{"formula": "K2Pb2Ge2O7", "sg": "P-3, trigonal", "xc": "hybrid DFT (HSE06)", "volume per atom [A^3/atom]": 18.0}
{"formula": "TiS2", "sg": "P42/mnm", "lab value": "TiS2 (C2/m): volume = 39.12 Å³/atom (diffraction)", "xc": "MACE-MPA-0 (machine-learned potential)", "volume per atom [A^3/atom]": 19.6}
{"formula": "Ba2SnBi2", "sg": "Immm", "xc": "DFT (PBEsol)", "volume per atom [A^3/atom]": 36.7}
{"formula": "Ti10Mn8FeRu", "sg": "I4/mmm", "xc": "PET-OMat-S (machine-learned potential)", "volume per atom [A^3/atom]": 13.4}
{"formula": "Ba3Zn4Ge2", "sg": "C2/m, monoclinic", "xc": "DFT (PBEsol)", "volume per atom [A^3/atom]": 26.7}
{"formula": "Ag5SnSe6", "sg": "C2/m, monoclinic", "xc": "DFT (PBEsol)", "volume per atom [A^3/atom]": 20.7}
{"formula": "K4AgCl5", "sg": "I4, tetragonal", "xc": "PET-OMAD-S (machine-learned potential)", "volume per atom [A^3/atom]": 28.2}
{"formula": "Y2Sc6AlGaN10", "sg": "C2, monoclinic", "xc": "DFT (r2SCAN)", "volume per atom [A^3/atom]": 11.7}
{"formula": "BaMgAuGe2", "sg": "F222, orthorhombic", "xc": "DFT (PBEsol)", "remark": "doubtful: it relaxed to a cell whose proportions differ from the given one's by over 8%", "volume per atom [A^3/atom]": 22.7}
{"formula": "SrIrRh2Ga4", "sg": "R-3m, rhombohedral", "xc": "DFT (r2SCAN)", "volume per atom [A^3/atom]": 17.9}
{"formula": "BaPd2Ga", "sg": "P63/mmc, hexagonal", "xc": "DFT (PBEsol)", "volume per atom [A^3/atom]": 22.9}
{"formula": "MoPd3", "sg": "I4/mmm", "xc": "MEAM (force field)", "volume per atom [A^3/atom]": 14.9}
{"formula": "CdZnSiGeAs4", "sg": "I-4", "xc": "hybrid DFT (HSE06)", "volume per atom [A^3/atom]": 23.4}
{"formula": "Fe2PtNi6", "sg": "C2/m, monoclinic", "xc": "EAM (force field)", "volume per atom [A^3/atom]": 11.2}
{"formula": "AlSb", "sg": "F-43m", "lab value": "volume = 28.86 Å³/atom (diffraction)", "xc": "optB88-vdW", "volume per atom [A^3/atom]": 30.6}
{"formula": "ordered Cu4Sn0.5Ge0.5", "sg": "P422, tetragonal", "xc": "DFT (PBEsol)", "volume per atom [A^3/atom]": 13.8}
{"formula": "GdMn2Si2", "sg": "I4/mmm, tetragonal", "xc": "DFT (r2SCAN)", "volume per atom [A^3/atom]": 16.0}
{"formula": "NaHg", "sg": "Cmcm", "lab value": "volume = 25.26 Å³/atom (diffraction)", "xc": "PET-OMat-S (machine-learned potential)", "volume per atom [A^3/atom]": 26.6}
{"formula": "ZrNb3Ta2Au4", "sg": "Amm2, orthorhombic", "xc": "HSE12", "volume per atom [A^3/atom]": 17.9}
{"formula": "Mn2Fe2Co2SnSi", "sg": "P-4m2, tetragonal", "xc": "hybrid DFT (HSE06)", "remark": "doubtful", "volume per atom [A^3/atom]": 13.9}
{"formula": "Ag2In", "sg": "Pnma, orthorhombic", "xc": "MACE-MPA-0 (machine-learned potential)", "volume per atom [A^3/atom]": 19.5}
{"formula": "KMnCl3", "sg": "P21/m, monoclinic", "xc": "MACE-MPA-0 (machine-learned potential)", "remark": "not the ground state", "volume per atom [A^3/atom]": 32.3}
{"formula": "CaPtAs", "sg": "P-6m2, hexagonal", "xc": "DFT (r2SCAN)", "volume per atom [A^3/atom]": 21.5}
{"formula": "Mg8Ag6Sn", "sg": "R-3, rhombohedral", "xc": "MACE-MPA-0 (machine-learned potential)", "volume per atom [A^3/atom]": 21.7}